Simulation summary

At the r²SCAN+U level, the (211) surface of columbite NiNb2O6 shows an ionization energy of 6.82 eV.
At the r²SCAN+rVV10 level, Zn5SeS4 (space group I-4) shows a bulk modulus B0 of 78 GPa.
According to DFT-r2SCAN, MgZn4S5 (space group Imm2) has a bulk modulus B0 of 76 GPa.
According to DFT-r2SCAN, Ni2GaSi3 (space group Pn-3m) has a mass density of 5.65 g/cm3, an E_compound − E_competing phases of 10 meV atom⁻¹, an atomisation energy per atom of 4.72 eV/atom and an electronic DOS g(EF) of 0.17 per eV per atom.
According to r²SCAN+rVV10, Cd2GeTe4 (space group P-42m) has a mass density of 5.66 g/cm3, an E_compound − E_competing phases of 35 meV atom⁻¹ and an atomisation energy per atom of 2.67 eV/atom.
According to r²SCAN+rVV10, Ba4GeTe2 (space group Pbam) has an atomic volume of 44.0 Å³ per atom.
According to DFT-PBEsol, Fe2GaTe (space group P6_3/mmc) has a Wulff-shape surface energy Σγ_hkl A_hkl/ΣA_hkl of 0.54 J/m², a flatness of the Wulff polyhedron of 1, an elongation of the equilibrium morphology of 2.32, a sphericity Ψ of the equilibrium particle shape of 0.85 and a ΔEf (5 nm particle) of 0.040 eV/atom.
According to r²SCAN+rVV10, TlSe-type InGaTe2 (space group I4/mcm) has a bulk modulus B0 of 25 GPa.
At the r²SCAN+U level, scheelite-type LuVO4 (space group I4_1/a) shows a shear modulus G of 67 GPa and a Young's modulus of 177 GPa.
According to the study of a defect (r²SCAN, against HSE06's band edges), interstitial H in Hf5CO8 (space group P-3m1) has a defect formation energy at mid-gap under the most favorable growth conditions of 0.96 eV.
According to r²SCAN+rVV10, the (0001) surface of Ho3Er3Ta4B20 (space group P6/mmm) has a surface energy of 3.25 J/m².
According to HSE06+D3, WSeS (space group P-3m1) has a calculated direct band gap of 2.29 eV, a calculated Eg (with SOC) of 1.06 eV, a mass density of 9.16 g/cm3 and an E_compound − E_competing phases of 10 meV atom⁻¹. In the lab, WSeS (P3m1) shows an optical gap of 1.9 eV (film, 1 layer, 0 K, photoluminescence). In the lab, WSeS (alloy, P63/mmc) shows an optical gap of 1.77 eV (1 layer, micro-photoluminescence peak).